Computed values

MS2 predicts that PdSe (P42/mbc) has an enthalpy of formation of -0.32 eV per atom. hybrid DFT (HSE06) gives Nd2Te3 (Pnma) (remark: 4f levels left out) a calculated band gap Eg of 0.40 eV. In the lab, Nd2Te3 (phase not stated) shows a band gap of 0.8 eV. DFT (r2SCAN) gives YCo3B2 (P6/mmm) an energy required to separate the solid into free neutral atoms of 5.52 eV per atom. r2SCAN+D3 gives B20 MnSi (P213) a V/N of 11.7 Å³ per atom. Experiment gives it a volume of 11.82 Å³/atom (diffraction).